Calculated properties

In the lab, Se (P21/c) shows a volume of 29.81 Å³/atom (299 K, diffraction).
Q: What does DFT (PBEsol) give for selenium (Se) (Pm-3m)?
A: The atomic volume is 21.6 Å^3/atom.

Task: estimate the MACE-MPA-0 (machine-learned potential) result for HfWN2 (P-6m2) (remark: without LO-TO splitting).
Answer: top zone-centre optical mode 431 cm-1

Q: What does PET-OMat-S (machine-learned potential) give for Fe substituting for W (site 2 of 2) in NbW2MoSe8 (Pmm2) (1 in 4) (remark: doubtful: it includes the strain energy of another functional's geometry)?
A: The substitution energy E_sub is 1.02 eV.

Q: What does PET-OMat-S (machine-learned potential) give for Th2Co3Au (P-6m2)?
A: The ΔEf is -0.25 eV atom⁻¹.

Q: What does DFT (PBE) give for Pt substituting for Li in LiZn3SbO6 (R-3c) (1 in 4)?
A: The net spin magnetization integrated over the cell is 1.074 μ_B and the max. atomic spin moment ms is 0.707 μ_B.

Task: estimate the DFT-LDA result for the (110) surface of germanium diselenide (GeSe2) (I-42d) (12.8 Å thick film).
Answer: E_vac − E_VBM 6.20 eV

Task: estimate the DFT (PBE) result for a neutral Mo-site vacancy (site 2 of 2) in MgP2Mo2O10 (P1) (30 atoms per supercell, pure elements as reference).
Answer: formation enthalpy 0.83 eV

Task: estimate the AM05 result for L10 FeNi (110) (P4/mmm) (3.5 Å thick film).
Answer: work function Φ 4.25 eV

Q: What does revPBE give for TaRu2Al (P4/mmm) (remark: doubtful: the average over energy may be far from the value at the Fermi level itself, and can even change the other way)?
A: The density of states within about 0.4 eV of the Fermi energy is 0.239 states/eV per atom.

Q: What does DFT (PBE) give for substitutional Se on the P site in Al2NP (C222) (+0.8% biaxial strain in the (110) plane (indexed on the ordered cell), 1 in 8)?
A: The density of states within about 0.4 eV of the Fermi energy is 0.061 states/eV per atom.

Task: estimate the DFT (PBE) result for InGaSc2O6 (Cm).
Answer: orientationally averaged electronic relative permittivity εr,∞ 4.579 and direction-averaged n(0) 2.140

Task: estimate the HSE06@PBE result for Hf3ZrSSe7 (Cm).
Answer: calculated band gap 0.99 eV